Calculated properties

Q: What does r²SCAN+rVV10 give for CuSe2 (Pnnm)?
A: The ΔE<sub>f</sub> is -0.15 eV per atom.
Experimentally, it has a formation enthalpy of -43.1 kJ/mol (at 298 K, by calorimetry).

Task: estimate the r²SCAN+rVV10 result for Cs<sub>4</sub>Te<sub>2</sub>Se<sub>3</sub>S (P1).
Answer: magnetic moment per atom 0.00 μB/atom

Task: estimate the HSE06 result for LiZr<sub>2</sub>N<sub>3</sub> (C2/m).
Answer: calculated E<sub>gap</sub> 1.47 eV

Task: estimate the a fit to the RPA's screening (on r²SCAN's bands) result for Rb<sub>2</sub>Ag<sub>2</sub>SeS (Amm2).
Answer: screening wave vector 1.20 Å⁻¹

Q: What does r2SCAN give for Zr<sub>2</sub>Ni<sub>12</sub>P<sub>7</sub> (P-6)?
A: The atomic volume is 11.8 Å³ per atom.
In experiments on it, the volume is 11.93 Å³/atom (diffraction).

Q: What does r2SCAN give for BaCu2O4 (I41/a)?
A: The magnetic moment per atom is 0.00 μB/atom.

Task: estimate the r²SCAN, for the best-conducting or the mean polarisation result for LiPdBi (F-43m).
Answer: lowest plasmon energy for the most conductive or the average polarisation 10.92 eV

Q: What does r²SCAN+D4 give for MoOCl4 (P-1)?
A: The ΔE<sub>f</sub> is -1.30 eV per atom.
In experiments on MoOCl4 (phase not stated), the formation enthalpy is -153 kcal/mol (298 K).

Task: estimate the r²SCAN, of the electrons alone, at long wavelengths result for HgAl<sub>2</sub>Te<sub>4</sub> (I-4).
Answer: Δn 0.066 and n 2.878

Task: estimate the r²SCAN+rVV10 result for Na<sub>3</sub>ScBr<sub>6</sub> (C2).
Answer: magnetic moment per atom 0.00 μB/atom

Q: What does r2SCAN give for Li<sub>6</sub>Cu<sub>8</sub>Al<sub>15</sub> (P-3m1)?
A: The ΔE<sub>f</sub> is -0.20 eV per atom.

Task: estimate the a calculation of effective masses (r²SCAN on HSE06's structure, without spin-orbit coupling) result for Cd<sub>3</sub>SiO<sub>5</sub> (R3m).
Answer: effective hole mass m<sub>h</sub>* along the direction of smallest mass 4.63 m0, hole effective mass in the heaviest direction 9.26 m0, energy separation between the highest and second-highest valence bands at the VBM k-point 0.03 eV, minimum energy separation to the next conduction band for states near the CBM 4.11 eV and smallest energy separation to the next band among states near the valence band maximum 0.00 eV